PBEsol run on Cu2InAlSeS3 [P1] (remark: doubtful) finished: static relative permittivity = 11
PBEsol run on SnCu [P6/mmm] finished: mean atomic volume = 19 Å³ per atom [experiment: SnCu (P63/mmc): volume = 19.33 Å³/atom (diffraction)]
LDA run on KYF4 [P4/mmm] finished: mean atomic volume = 14 Å³ per atom [experiment: KYF4 (P32): volume = 15.83 Å³/atom (293 K, diffraction)]
rev-vdW-DF2 run on ordered Sn0.25Ge0.125Si0.625 [P-42m], [110] axis strained uniaxially by +1.5% (remark: doubtful: the gap is so narrow that the bands may be crossed or inverted) finished: calculated band gap Eg = 0.1 eV
PBEsol run on B4NP2Sb [P3m1] finished: lowest ω_opt(Γ) (< 0 if imaginary) = -56.46 cm^-1
PET-MAD-S 1.6 (machine-learned potential) run on Pb4ZnS3Se2 [I4mm] finished: lowest ω_opt(Γ) (< 0 if imaginary) = -119.6 cm^-1
r²SCAN run on MoW3O12 [P1] finished: formation energy from the elements = -2.2 eV per atom
BEEF-vdW run on Cs2Rb2BeAs2 [R-3m] finished: mean atomic volume = 43 Å³ per atom
PBEsol run on Ca3SnSe4 [P4/mmm], biaxially strained by -2.4% in the (001) plane finished: mean atomic volume = 25 Å³ per atom
r²SCAN+SOC run on Mo3AlCN [P-3m1] finished: mean atomic volume = 12 Å³ per atom
r²SCAN run on Ti2Pt2Au2InAl [P-4m2], at the lattice parameters of Ti2Pt2Cu2InAl finished: density of electronic states g(E) within roughly 0.2 eV on either side of the Fermi level = 0.531 states/eV per atom
Stillinger-Weber (force field) run on CdHg3STe3 [Amm2], biaxially strained by +0.8% in the (001) plane finished: energy relative to the unstrained structure = 0.767 meV/atom, average in-plane stress (tensile positive) = 0.472 GPa
LDA run on rhombohedral Bi2Te3 [R-3m] (remark: doubtful: the gap is so narrow that the bands may be crossed or inverted) finished: calculated band gap Eg = 0.1 eV [experiment: band gap = 0.13 eV (trigonal)]
PET-MAD-S 1.6 (machine-learned potential) run on Cd2HfO4 [C2/m], +0.75% biaxial strain in the (001) plane finished: lowest ω_opt(Γ) (< 0 if imaginary) = 58.83 cm^-1
MS0 run on ordered Sn0.3Ge0.1Si0.6 [R3m] finished: calculated Eg (direct) = 0.478 eV
PET-OMAD-S+D3(BJ) (machine-learned potential) run on Ba5Ta4O15 [P-3m1], +3% biaxial strain in the (0001) plane finished: mean atomic volume = 14 Å³ per atom [experiment: unstrained Ba5Ta4O15 (P-3m1): volume = 14.29 Å³/atom (298 K, diffraction)]
LDA run on Ti2N2O [I4/mmm] (remark: doubtful) finished: harmonic mean of the directional hole effective masses = 0.500 m0
MACE-MPA-0 (machine-learned potential) run on Co2B [I4/mcm], +1.6% equibiaxial strain in (001), other strain components zero finished: lowest ω_opt(Γ) (< 0 if imaginary) = 141.3 cm^-1
PET-OMAD-S (machine-learned potential) run on Ge7S3Se4 [R3m] finished: formation energy from the elements = -0.3 eV per atom
LDA+SOC run on MnCoNiTl [F-43m], at the lattice parameters of MnCoNiSn finished: total magnetic moment per atom = 1.2 μ_B/atom
SevenNet-l3i5 (machine-learned potential) run on Nb5Mo3 [P4/mmm], -1% biaxial strain in the (100) plane finished: energy relative to the unstrained structure = 2.257 meV/atom, average in-plane stress (tensile positive) = -2.066 GPa
LDA run on CsAuC2 [P4_2/mmc] finished: mean electronic dielectric constant ε∞ = 3.833, static refractive index n(0) averaged over directions = 1.958, birefringence (ne − no) = -0.416
r²SCAN run on In4AlGaN6 [Pm], [100] axis strained uniaxially by +2% finished: mean atomic volume = 14 Å³ per atom
HSE12 run on BaMg4Sn2Si [P4/mmm], at the lattice parameters of BaMg4Ge2Si finished: density of electronic states g(E) within roughly 0.2 eV on either side of the Fermi level = 0.101 states/eV per atom